First-principles data

We ran DFT-PBEsol on 4H-zinc(II) sulfide (under biaxial strain of +1.6% in the (0001) plane) and found that its lattice parameter a is 3.847 angstrom, its c lattice constant is 12.27 angstrom, its D_calc is 4.115 g/cm3, its average distance from each atom to its closest neighbor is 2.328 angstrom, its min. S–1NN distance is 2.325 angstrom and its first-shell S bond distance (max.) is 2.342 angstrom. As measured, unstrained ZnS (4H, P63mc) has a = 3.81, c = 12.46 Å. As measured, unstrained ZnS (wurtzite, P63mc) has a density of 4.1 g/cm³ (300 K).
We ran GW (G₀W₀@PBE) on NaNbS2 [P63/mmc] (-1.5% biaxial strain in the (0001) plane) and found that its theoretical band gap is 1.01 eV.
When orthorhombic GaBNSb [#25] (at p = 1.5 GPa) is calculated with revPBE (remark: doubtful), the mean Fermi velocity ⟨vF⟩ is 7.735 10⁵ m/s.
When cubic YRh3C [#221] (uniaxial [111] strain of +3%, laterally clamped) is calculated with DFT (LDA), the strain energy per atom is 12.98 meV/atom and the tension-positive uniaxial stress is 9.700 GPa.
When orthorhombic MgZn2Se3 [#44] is calculated with DFT-PBEsol, the heat of formation is -0.84 eV atom⁻¹.
When orthorhombic Ag2H2PCl [#38] is calculated with PBE+D3(BJ), the atomic volume is 15.1 Å3/atom.
When epsilon-GaTe [P-6m2] is calculated with HSE06+D3(BJ), the theoretical direct band gap is 1.108 eV. In experiments on GaTe (P63/mmc), the smallest direct gap is 1.45 eV (film, optical transmission).
We ran PBE0 on ZrWO5 [P1] (remark: doubtful: it includes the strain energy of another functional's geometry) and found that its energy per atom referenced to the Amm2 atomic arrangement is -44.70 meV/atom.
We ran GW (G₀W₀@PBE) on rhombohedral ordered Ga0.5Al0.5N [#166] (at p = 6 GPa) and found that its theoretical band gap is 3.89 eV.
When cubic LaLi2In [#225] (at p = 0.5 GPa) is calculated with DFT-r2SCAN, the DOS within ~0.2 eV of EF is 0.232 states/eV per atom and the mean Fermi velocity ⟨vF⟩ is 4.205 10⁵ m/s.
We ran DFT-PBEsol on vacancy-ordered double perovskite rubidium hexachlorostannate(IV) (-1.5% uniaxial deformation along [110]) and found that its theoretical band gap is 2.39 eV. In the lab, unstrained Rb2SnCl6 (Fm-3m) shows an optical gap of 4.42 eV (powder, diffuse reflectance).
When monoclinic Pb3ZnS2Se2 [#8] is calculated with r2SCAN+rVV10, the mh* (harmonic average over directions) is 0.625 m_0.